H2HgNCl (space group Pmma), +0.5% uniaxial strain along [010] | DD-r2SCANH | theoretical Eg^dir: 5.100 eV
HgGa₄P₄Se (space group R3m) | GW (G0W0 from r2SCAN) | theoretical Eg^dir: 1.633 eV
PtSeSO₈ (space group Cm), ε_biax = +0.8% in the (010) plane | HSE06+D3(BJ) | theoretical Eg^dir: 3.677 eV
ScCuO₂ (space group P4̄2₁m) | r2SCAN meta-GGA | theoretical Eg^dir: 1.109 eV [lab value: ScCuO2 (3-layer polytype, R-3m): optical gap 3.88 eV (powder, UV-vis absorption spectra)]
AlGa₂P₂Sb (space group Cm), ε_biax = +2% in the (100) plane | AM05 | theoretical Eg^dir: 0.917 eV
LuSi₂TaO₈ (space group I4̄) | HSE06 hybrid DFT | theoretical Eg^dir: 5.187 eV
stannite-type Cu₂CdGeTe₄, +1.6% [001] uniaxial strain, lateral dimensions fixed | r2SCAN+D3(BJ)-ATM (remark: doubtful: the gap is so narrow that the bands may be crossed or inverted) | theoretical Eg^dir: 0.136 eV
pyrite-type RuS₂ (space group Pa3̄), under an applied pressure of 6 GPa | HSE06 hybrid DFT | theoretical Eg^dir: 2.182 eV [lab value: RuS2 (Pa-3) at ambient pressure: smallest direct gap 1.85 eV]